HSE06@PBE run on 2H-WS2, 2D sheet, 2 layers thick finished: electron affinity = 3.54 eV; vs measured: WS2 (R3m): electron affinity = 3.62 eV (film, 1 layer, inverse photoemission with UPS)